{"compound": "CaLa2RhO6", "space_group": "R-3", "system": "-2.25% biaxial strain in the (0001) plane", "method": "OFR2", "near-E_F spin polarization [%]": -92.08, "max. atomic spin moment m_s [μB]": 0.606}
{"compound": "tetragonal pentamolybdenum trisilicide", "system": "+1.5% uniaxial strain along [110], other dimensions held", "method": "r2SCAN meta-GGA", "near-Fermi-level density of states (DOS, window half-width ≈ 0.4 eV) [states/eV per atom]": 0.618, "strain energy per atom [meV/atom]": 4.327, "uniaxial tensile stress (negative in compression) [GPa]": 6.630}
{"compound": "Al₅CuCo₄", "space_group": "R-3m", "system": "+1% biaxial strain in the (0001) plane", "method": "EAM (force field)", "V/N [Å³/atom]": 13.3}
{"compound": "AuRu₃Y₂", "space_group": "R-3m", "system": "on the lattice of Y2Ru3Cu", "method": "r2SCAN meta-GGA", "nearest-neighbor distance averaged over all atoms [angstrom]": 2.777, "average distance from the Au site to its 6 nearest neighbors [angstrom]": 2.653}
{"compound": "Ni₂CuSrF₈", "space_group": "Cmmm", "method": "r2SCAN meta-GGA", "max. atomic spin moment m_s [μB]": 1.772}
{"compound": "GaLiPdPt", "space_group": "P4mm", "method": "DFT (PBEsol)", "heat of formation [eV/atom]": -0.63}
{"compound": "FeMnGe", "space_group": "Pmmn", "system": "+1.6% biaxial strain in the (001) plane", "method": "HSE06 hybrid DFT", "net magnetization [μB/atom]": 1.98}
{"compound": "CuAu₇", "space_group": "Fmmm", "method": "HSE06 hybrid DFT", "near-Fermi-level density of states (DOS, window half-width ≈ 0.2 eV) [states/eV per atom]": 0.234}
{"compound": "perovskite rubidium calcium hydride", "system": "+2.4% biaxial strain in the (001) plane", "method": "HSE03", "remark": "doubtful", "electron band mass [mₑ]": 0.49}
{"compound": "Sn₂Ag₆Ca", "space_group": "P4/mmm", "method": "WC", "near-Fermi-level density of states (DOS, window half-width ≈ 0.2 eV) [states/eV per atom]": 0.246}
{"compound": "C₄H₅BrClN₃", "space_group": "P-1", "system": "at 1 GPa", "method": "r²SCAN+rVV10", "V/N [Å³/atom]": 11.0, "experimental value": "C4H5BrClN3 (P-1) at ambient pressure: volume 11.97 Å³/atom (158 K, diffraction)"}
{"compound": "Ta₃Ca₂O₈", "space_group": "C2/m", "method": "MACE-MPA-0 (machine-learned potential)", "lowest zone-centre optic mode frequency (negative when imaginary) [cm-1]": -44.38}
{"compound": "HfHgCu₂S₃Se", "space_group": "Cm", "method": "DFT-LDA", "remark": "doubtful: it includes the strain energy of another functional's geometry", "heat of formation [eV/atom]": -0.65}
{"compound": "Mo3Sb", "space_group": "Pm-3n", "system": "+3% biaxial strain in the (001) plane", "method": "AM05", "near-Fermi-level density of states (DOS, window half-width ≈ 0.2 eV) [states/eV per atom]": 0.745}
{"compound": "CuGeF₄", "space_group": "C2/c", "system": "at 6 GPa", "method": "r2SCAN meta-GGA", "d_max from F to its first coordination shell [angstrom]": 2.217, "volume strain ε_V [%]": -10.88}
{"compound": "TiScNa₂O₄", "space_group": "P2/m", "system": "+2.4% biaxial strain in the (001) plane", "method": "DFT (PBEsol)", "V/N [Å³/atom]": 11.5}
{"compound": "PtZrSe₄", "space_group": "P2/m", "method": "vdW-DF-C09", "V/N [Å³/atom]": 22.6}
{"compound": "wurtzite BeO", "space_group": "P63mc", "method": "DFT (PBEsol)", "V/N [Å³/atom]": 6.9, "experimental value": "volume 6.90 Å³/atom (diffraction)"}
{"compound": "Be₂Cd₃Te₅", "space_group": "Imm2", "method": "DFT (PBEsol)", "electron band mass [mₑ]": 0.12}
{"compound": "AlGa₅N₄Sb₂", "space_group": "P3m1", "method": "DFT (PBEsol)", "calculated VBM–CBM gap [eV]": 0.00}
{"compound": "Zr₂TiC₂", "space_group": "Immm", "method": "PET-OMat-S (machine-learned potential)", "V/N [Å³/atom]": 14.4}
{"compound": "ZrTaS2Te2", "space_group": "P3m1", "method": "WC", "near-Fermi-level density of states (DOS, window half-width ≈ 0.2 eV) [states/eV per atom]": 0.599}
{"compound": "Zr₂ZnFeO₆", "space_group": "R3", "method": "r2SCAN meta-GGA", "calculated density [g/cm^3]": 5.656, "nearest-neighbor distance averaged over all atoms [angstrom]": 2.049, "lattice parameter along the a axis [angstrom]": 5.401, "unit cell dimension c [angstrom]": 13.93, "average distance from the Zr site to its 6 nearest neighbors [angstrom]": 2.117}
{"compound": "Be2Ag4SiGeS8", "space_group": "Amm2", "method": "r2SCAN meta-GGA", "heat of formation [eV/atom]": -0.55}
{"compound": "Cr₆V₇", "space_group": "R-3m", "system": "+1.5% biaxial strain in the (0001) plane", "method": "DFT (PBEsol)", "strain energy per atom [meV/atom]": 5.053, "mean biaxial stress (tension positive) [GPa]": 4.760}
{"compound": "Mo2C", "space_group": "Pnma", "system": "on the lattice of Nb2C", "method": "GAM", "calculated VBM–CBM gap [eV]": 0.00, "experimental value": "unstrained MoC0.5 (alloy, β, hexagonal, P63/mmc): band gap 0 eV (a metal, no gap)"}
{"compound": "Ag₅Te₂Se", "space_group": "C2/c", "system": "-1.2% biaxial strain in the (001) plane", "method": "DFT (PBEsol)", "V/N [Å³/atom]": 24.3}
{"compound": "C₂H₆Cd", "space_group": "P2₁/c", "system": "at 0.5 GPa", "method": "r²SCAN+D3(BJ)", "V/N [Å³/atom]": 9.6, "experimental value": "C2H6Cd (P21/c) at ambient pressure: volume 11.16 Å³/atom (150 K, diffraction)"}
{"compound": "2H-CuYO₂", "method": "DFT-LDA", "remark": "doubtful", "hole effective mass (harmonic mean over directions) [mₑ]": 1.586}
{"compound": "MoMg₃N₄", "space_group": "Pmn2₁", "system": "-0.75% biaxial strain in the (010) plane", "method": "DFT (PBEsol)", "calculated direct band gap [eV]": 3.134}
{"compound": "Sr2Ga2Bi", "space_group": "Cmmm", "system": "+1% biaxial strain in the (001) plane", "method": "MACE-MPA-0 (machine-learned potential)", "strain energy per atom [meV/atom]": 1.132, "mean biaxial stress (tension positive) [GPa]": 0.580}
{"compound": "HfSc₂SrO₆", "space_group": "P4/mmm", "method": "MACE-MPA-0 (machine-learned potential)", "lowest zone-centre optic mode frequency (negative when imaginary) [cm-1]": -259.2}